Simulation summary

Q: What does EAM (force field) give for TiMo7 (Cmmm)?
A: The Hill shear modulus is 111.6 GPa, the Young's modulus E in the Hill approximation is 288.8 GPa, the Poisson's ratio (Hill) is 0.294, the longitudinal sound velocity vl (polycrystalline) is 6.364 km/s, the polycrystalline shear wave velocity is 3.439 km/s and the Debye temperature (elastic) is 455.2 K.

Q: What does Stillinger-Weber (force field) give for Zn6S2Se3Te (P3m1)?
A: The Hill shear modulus is 34.73 GPa, the Young's modulus E in the Hill approximation is 91.80 GPa, the elastic tensor component C11 is 144.8 GPa, the elastic tensor component C12 is 70.26 GPa, the elastic tensor component C13 is 55.14 GPa and the elastic tensor component C33 is 125.7 GPa.

Q: What does PET-MAD-S 1.6 (machine-learned potential) give for MgBe4S2Se3 (Imm2)?
A: The Hill shear modulus is 42.96 GPa, the Young's modulus E in the Hill approximation is 108.2 GPa, the Poisson's ratio (Hill) is 0.259, the longitudinal sound velocity vl (polycrystalline) is 6.221 km/s, the polycrystalline shear wave velocity is 3.548 km/s and the Debye temperature (elastic) is 451.4 K.

Q: What does MACE-MPA-0 (machine-learned potential) give for PdSn2 intermetallic (Pnnm)?
A: The Hill shear modulus is 17.57 GPa, the Young's modulus E in the Hill approximation is 48.53 GPa, the Poisson's ratio (Hill) is 0.381, the longitudinal sound velocity vl (polycrystalline) is 3.335 km/s, the polycrystalline shear wave velocity is 1.462 km/s and the Debye temperature (elastic) is 172.4 K.
In experiments on PdSn2 (tetragonal, I41/acd), the Debye temperature is 172.2 K (calorimetric, low-temperature heat capacity).

Task: estimate the PET-OMat-S (machine-learned potential) result for LuZr3 intermetallic (P4/mmm).
Answer: Hill shear modulus 23.51 GPa, Young's modulus E in the Hill approximation 63.23 GPa, elastic tensor component C11 109.4 GPa, elastic tensor component C12 38.37 GPa, elastic tensor component C13 59.09 GPa and elastic tensor component C33 80.88 GPa

Task: estimate the PET-OMat-S (machine-learned potential) result for Rb2Fe3IrAs4 (C222).
Answer: Hill shear modulus 23.06 GPa, Young's modulus E in the Hill approximation 57.92 GPa, maximum zone-centre vibrational frequency of the computational cell 304.4 cm-1, ΔE_mix vs. I4/mmm RbIr2As2 and I4/mmm RbFe2As2 -2.227 meV/atom, Poisson's ratio (Hill) 0.256 and longitudinal sound velocity vl (polycrystalline) 3.321 km/s

Task: estimate the MACE-MPA-0 (machine-learned potential) result for In3GaP3Sb (R3m).
Answer: Hill shear modulus 26.75 GPa, Young's modulus E in the Hill approximation 70.19 GPa, elastic tensor component C11 103.9 GPa, elastic tensor component C12 44.55 GPa, elastic tensor component C13 37.92 GPa and elastic tensor component C33 111.4 GPa

Task: estimate the PET-OMat-S (machine-learned potential) result for V4Fe3W intermetallic (Im-3m).
Answer: Hill shear modulus 91.86 GPa, Young's modulus E in the Hill approximation 239.6 GPa, maximum zone-centre vibrational frequency of the computational cell 313.0 cm-1, ΔE_mix vs. Pm-3m VW and Pm-3m VFe 18.82 meV/atom, Poisson's ratio (Hill) 0.304 and longitudinal sound velocity vl (polycrystalline) 5.998 km/s

Q: What does MACE-MPA-0 (machine-learned potential) give for Ba2Sc2Ag2SeS5 (Cm)?
A: The Hill shear modulus is 25.55 GPa, the Young's modulus E in the Hill approximation is 66.15 GPa, the Poisson's ratio (Hill) is 0.294, the longitudinal sound velocity vl (polycrystalline) is 4.312 km/s, the polycrystalline shear wave velocity is 2.328 km/s and the Debye temperature (elastic) is 268.0 K.

Task: estimate the PET-MAD-S 1.6 (machine-learned potential) result for KSr2Ca3 (P4/mmm).
Answer: Hill shear modulus 6.99 GPa, Young's modulus E in the Hill approximation 17.21 GPa, elastic tensor component C11 24.61 GPa, elastic tensor component C12 -1.57 GPa, elastic tensor component C13 8.09 GPa and elastic tensor component C33 18.21 GPa

Task: estimate the PBEsol result for the cesium scandium cadmium iodide CsScCdI6 (P312).
Answer: Hill shear modulus 3.92 GPa, Young's modulus E in the Hill approximation 10.50 GPa, elastic tensor component C11 19.96 GPa, elastic tensor component C12 9.23 GPa and elastic tensor component C13 8.26 GPa

Q: What does PET-OMat-S (machine-learned potential) give for Mg2BiAsP2 (P1)?
A: The Hill shear modulus is 17.00 GPa, the Young's modulus E in the Hill approximation is 44.11 GPa, the maximum zone-centre vibrational frequency of the computational cell is 412.3 cm-1, the Poisson's ratio (Hill) is 0.297, the longitudinal sound velocity vl (polycrystalline) is 3.681 km/s and the polycrystalline shear wave velocity is 1.977 km/s.

Task: estimate the MACE-MPA-0 (machine-learned potential) result for CuIrNi2Al4 intermetallic (Pmm2).
Answer: Hill shear modulus 63.82 GPa, Young's modulus E in the Hill approximation 171.3 GPa, Poisson's ratio (Hill) 0.342, longitudinal sound velocity vl (polycrystalline) 5.826 km/s, polycrystalline shear wave velocity 2.852 km/s and Debye temperature (elastic) 408.5 K

Q: What does MACE-MPA-0 (machine-learned potential) give for the yttrium palladium germanide Y2PdGe (Amm2)?
A: The Hill shear modulus is 33.10 GPa, the Young's modulus E in the Hill approximation is 86.65 GPa, the Poisson's ratio (Hill) is 0.309, the longitudinal sound velocity vl (polycrystalline) is 4.326 km/s, the polycrystalline shear wave velocity is 2.274 km/s and the Debye temperature (elastic) is 265.6 K.

Task: estimate the SevenNet-l3i5 (machine-learned potential) result for the cobalt aluminum antimonide CoAlSb (F-43m).
Answer: Hill shear modulus 35.05 GPa, Young's modulus E in the Hill approximation 95.79 GPa, elastic tensor component C11 160.1 GPa, elastic tensor component C12 99.44 GPa, elastic tensor component C44 38.58 GPa and Poisson's ratio (Hill) 0.367

Task: estimate the MACE-MPA-0 (machine-learned potential) result for SrCuN (P42/mmc).
Answer: Hill shear modulus 36.52 GPa, Young's modulus E in the Hill approximation 94.72 GPa, elastic tensor component C11 176.2 GPa, elastic tensor component C12 38.39 GPa, elastic tensor component C13 41.83 GPa and elastic tensor component C33 114.5 GPa